## BP [P-6m2]
HSE06 results
calculated band gap: 0.0 eV
measured: BP (F-43m): band gap 2.0 eV (300 K)

## B3 BeSe
GW (G0W0 from PBEsol) results
calculated band gap: 3.7 eV
measured: band gap 4.0 eV